- rubidium dititanate (C2/m): DD-r2SCANH with spin-orbit coupling computed band gap 6.7 eV
- CaSb$_2$Te$_4$ (R-3m): HSE06 computed band gap 0.9 eV
- CsTh$_2$Zr$_3$N$_6$ (P-3m1): r2SCAN+rVV10 computed band gap 0.0 eV
- Zr$_2$N$_2$Po (P-3m1): HSE06 computed band gap 0.0 eV
- Ac2O3 (Pnma): r2SCAN+rVV10 computed band gap 2.9 eV
- KNb$_2$O$_5$ (Cmcm): r2SCAN computed band gap 0.0 eV
- KY$_2$AuO$_4$ (P-3m1): HSEsol computed band gap 3.6 eV
- ordered GaSb$_{0.5}$P$_{0.5}$ (I-42d): evGW0 computed band gap 1.8 eV
- indium oxide hydroxide (Pmn2$_1$): HSE06+D3 computed band gap 3.7 eV [measured: optical gap 3.7 eV (at an unstated temperature, by diffuse reflectance, on a powder)]
- LiTiV2F15 (P21): r2SCAN+U+rVV10 computed band gap 2.4 eV
- Mg$_2$Ti$_3$Pd$_{19}$Au$_4$ (C2/m): r2SCAN computed band gap 0.0 eV
- ZnBeGe$_2$N$_4$ (Pc): HSE06 computed band gap 4.0 eV
- TlIn$_5$GaO$_9$F$_3$ (P1): HSE06 computed band gap 2.6 eV
- V2Ge2C (P63/mmc): r2SCAN computed band gap 0.0 eV
- BiRhTi$_4$Sn$_{14}$O$_{40}$ (P-1): G0W0 with spin-orbit coupling computed band gap 1.7 eV
- BaMgGe (P4/nmm): r2SCAN computed band gap 0.0 eV
- GdAg$_7$ZnSn$_3$Te$_4$Se$_8$ (P1): r2SCAN+rVV10 computed band gap 0.6 eV
- NaLiSc$_2$Te$_4$ (P-3m1), start: r²SCAN: GW (G0W0 from r2SCAN) computed band gap 1.8 eV
- Ca3N2 (C2/m): HSE06 computed band gap 2.4 eV [measured: Ca3N2 (α, anti-bixbyite, Ia-3): band gap 1.55 eV]
- Ba$_4$Bi$_2$InGaO$_{12}$ (R-3): HSE06 computed band gap 0.9 eV
- KGa$_2$TiSbO$_8$ (P4$_2$/m): r2SCAN computed band gap 2.8 eV
- Hg6SiAs2S2F6 (P3m1): DD-r2SCANH with spin-orbit coupling computed band gap 3.2 eV
- Cu3Ga3Te4Se2 (C2): HSE06 computed band gap 1.3 eV
- Sc3Ge6SbTe12 (P-1): DD-RSH-CAM with spin-orbit coupling computed band gap 0.7 eV
- Pb2HfO4 (P42/mbc): HSE06 computed band gap 3.2 eV
- ReGaSi (Fdd2): HSE06 computed band gap 0.9 eV
- LaMg$_2$PN$_4$ (I-42m): HSE06 computed band gap 3.8 eV
- Mg31BeSe32 (P-43m): HSEsol computed band gap 3.5 eV
- Sr3SnSe2S2 (Cm): r2SCAN+rVV10 computed band gap 1.1 eV
- CaB$_5$O$_7$F$_3$ (Cmc2$_1$): DD-r2SCANH computed band gap 11.5 eV
- M-holmium orthotantalate: HSE06 (remark: 4f levels left out) computed band gap 5.7 eV
- Li2MgGeSe4 (I-42m): HSE06 computed band gap 2.8 eV